Task: estimate the HSEsol result for Ga2Al2BP5 (R3m) ((10-10)-plane biaxial strain: +0.5%).
Answer: calculated band-gap energy 1.58 eV

Q: What does DFT-HSE06 give for Mg3Pt2Au (P4/mmm) ((110)-plane biaxial strain: -1.5%)?
A: The calculated band-gap energy is 0.00 eV.

Task: estimate the evGW@r²SCAN result for SrCaNCl (P-6m2).
Answer: calculated band-gap energy 3.97 eV

Q: What does DFT-HSE06 give for Pb2GeSSe2 (Imm2) (cell parameters taken from Pb2SnSSe2)?
A: The calculated band-gap energy is 0.97 eV.

Q: What does DFT-PBEsol give for TiTa4Mo (C2/m) (uniaxial [100] strain of +0.75%)?
A: The calculated band-gap energy is 0.00 eV.

Task: estimate the DFT-HSE06 result for Zr3Pt2LiZn3 (P-62m) (cell parameters taken from Zr3Pt2PdZn3).
Answer: calculated band-gap energy 0.00 eV

Task: estimate the DD-RSH-CAM result for CdZnSe2 (R3m) (-2% biaxial strain in the (0001) plane).
Answer: calculated band-gap energy 1.90 eV
In the lab, unstrained CdZnSe2 (alloy, F-43m) shows a band gap of 2.1 eV (experimental value quoted from Adachi's 2009 compilation).

Q: What does DFT-HSE06 give for SrMg2P2 (P-3m1)?
A: The calculated band-gap energy is 2.11 eV.

Task: estimate the DFT-HSE06 result for GeC (R-3m) (-1% biaxial strain in the (0001) plane).
Answer: calculated band-gap energy 1.08 eV

Task: estimate the HSE12s+SOC result for Au3CuAg2 (C2/m).
Answer: calculated band-gap energy 0.00 eV

Q: What does DFT-HSE06 give for Cu2ZnSiS2Se2 (Fmm2)?
A: The calculated band-gap energy is 1.97 eV.

Q: What does DFT-HSE06 give for CaMgSi (calcium magnesium silicide) (P6_3mc)?
A: The calculated band-gap energy is 0.00 eV.
In experiments on CaMgSi (Pnma), the band gap is 0.26 eV (photoemission).

Q: What does SCAN+rVV10 give for Ba2CuAuO4 (C2/m)?
A: The calculated band-gap energy is 1.30 eV.

Q: What does DFT-HSE06 give for Pt2RhZn (Pmm2)?
A: The calculated band-gap energy is 0.00 eV.

Task: estimate the DFT-HSE06 result for VNbW2C2 (Pm).
Answer: calculated band-gap energy 0.00 eV

Q: What does DFT-HSE06 give for HfZnGa2 (C2/m)?
A: The calculated band-gap energy is 0.00 eV.